First-principles data

1. N [No. 194]: B1WC calculated band gap Eg 8.9 eV [measured: N2 (Pa-3): optical gap = 8.5 eV (film, 6 K, VUV absorption)]
2. LaCeTiAlO6 [No. 146]: HISS (remark: doubtful) calculated band gap Eg 3.6 eV
3. ordered Sn0.25Ge0.75 [No. 8]: HSE06 calculated band gap Eg 0.0 eV
4. ZrMoN2 [P312]: HSE06 calculated band gap Eg 0.0 eV
5. magnesium cadmium zinc oxide (MgCdZn2O4) [No. 25]: PBEsol calculated band gap Eg 0.7 eV
6. HfTiNi2W2 [Imm2]: HSE12s calculated band gap Eg 0.0 eV
7. Sc3PdGa5 intermetallic [No. 189]: HSE06 calculated band gap Eg 0.0 eV
8. Au2Ga2Te3Se [No. 5]: HSE06 calculated band gap Eg 0.2 eV
9. calcium selenide (CaSe2) [No. 15]: LDA (remark: doubtful: the gap is so narrow that the bands may be crossed or inverted) calculated band gap Eg 0.1 eV
10. magnesium gallium tin oxide (MgGa2SnO6) [No. 164]: HSE06+D3(BJ) calculated band gap Eg 2.0 eV
11. Cs5AuCl4 [I4/mmm]: PBEsol+D3 calculated band gap Eg 2.6 eV
12. ordered Mo0.5W0.5S2 [No. 187]: r2SCAN+D3(BJ) calculated band gap Eg 1.0 eV [measured: Mo0.5W0.5S2 (alloy, P63/mmc): band gap = 1.4 eV (photoluminescence at ambient conditions)]